Calculations on CaMnCoSi2 (P4/nmm) with r2SCAN yield a heat of formation of -0.50 eV atom⁻¹.
With r2SCAN+rVV10, we obtain for Na3AuS2 (R-3c) a mean atomic volume of 22.7 A^3/atom. Experiment gives it a volume of 23.31 Å³/atom (diffraction).
With r2SCAN+U fit to orders, Monte Carlo, we obtain for RbCoF₄ (P4/mbm, tetragonal) a Néel temperature from energy mapping of 194 K.
With r2SCAN+rVV10, we obtain for HgZn2Br6 (C2/m) a heat of formation of -0.80 eV atom⁻¹.
Calculations on MnTiBr₄ (P3̄m1, trigonal) with r2SCAN+U+rVV10 yield a max. atomic moment of 4.56 Bohr magnetons, a magnetization of 0.00 T and an energy by which FM order is favored over the best competing order of -10 meV per magnetic atom.
Calculations on CsOsF6 (F-43m) with HSE06 yield a calculated direct band gap of 6.14 eV.
Calculations on TiF₃ (titanium trifluoride) (C2/c, monoclinic) with r2SCAN+U yield a max. atomic moment of 0.72 Bohr magnetons, a magnetization of 0.21 T and an energy by which FM order is favored over the best competing order of 3 meV per magnetic atom.
Calculations on KCu2F6 (Ima2) with r2SCAN+rVV10 yield a heat of formation of -2.11 eV atom⁻¹.
With HSE06, we obtain for La(CN)3 (P63/m) a calculated direct band gap of 6.03 eV.
Calculations on Mg₂IrH₇ (Fm3̄m, cubic) with PBE yield a heat of formation of -0.17 eV atom⁻¹.
With HSE06, we obtain for As3O3Br3 (P-31m) a calculated direct band gap of 3.87 eV.
With r2SCAN+U+rVV10, we obtain for CaMnF5 (C2/c) a magnetic moment per atom of 0.00 μB per atom.
Calculations on CoGa₃ (P4₂/mnm, tetragonal) with PBE yield a magnetic moment per atom of 0.00 μB per atom.
With r2SCAN+rVV10, we obtain for Tl₂AgAsS₄ (I4̄2m, tetragonal) a magnetic moment per atom of 0.00 μB per atom.
Calculations on Ta₄WReB₄ (P4/m, tetragonal) with PBE yield a magnetic moment per atom of 0.00 μB per atom.
With r2SCAN+rVV10, we obtain for CaMnNI (P3̄m1, trigonal) a max. atomic moment of 3.50 Bohr magnetons, a magnetization of 0.00 T and an energy by which FM order is favored over the best competing order of -538 meV per magnetic atom.
With r2SCAN+U, we obtain for TlCoCl₃ (thallium cobalt trichloride) (R3̄c, rhombohedral) a mean atomic volume of 23.5 A^3/atom.
Calculations on Na2Nb3Tc3Te6 (P-6) with r2SCAN yield a ρ_calc of 6.47 g/cm³, an energy above the lowest-energy combination of other phases of -24 meV/atom and an atomization energy per atom of 4.45 eV atom⁻¹.
With PBE, we obtain for Ce₂PTe (R3̄m, rhombohedral) a magnetic moment per atom of 0.00 μB per atom.
With PBEsol, we obtain for RbLaTi₂O₆ (Amm2, orthorhombic) a heat of formation of -3.11 eV atom⁻¹.
Calculations on Lu₂AgTaO₆ (R3, rhombohedral) with r2SCANh yield a calculated bandgap energy of 4.23 eV.
With DD-RSH-CAM with spin-orbit coupling, we obtain for Cs₂LiSbBr₆ (Fm3̄m, cubic) an offset of the lowest direct gap above the band gap calculated with DD-RSH-CAM of 0.48 eV.
With r2SCAN, we obtain for RbAlMo2O8 (P-3m1) a ρ_calc of 3.58 g/cm³, an energy above the lowest-energy combination of other phases of -19 meV/atom and an atomization energy per atom of 5.64 eV atom⁻¹.
With r2SCAN, we obtain for PO2Cl3 (P21) a heat of formation of -1.03 eV atom⁻¹.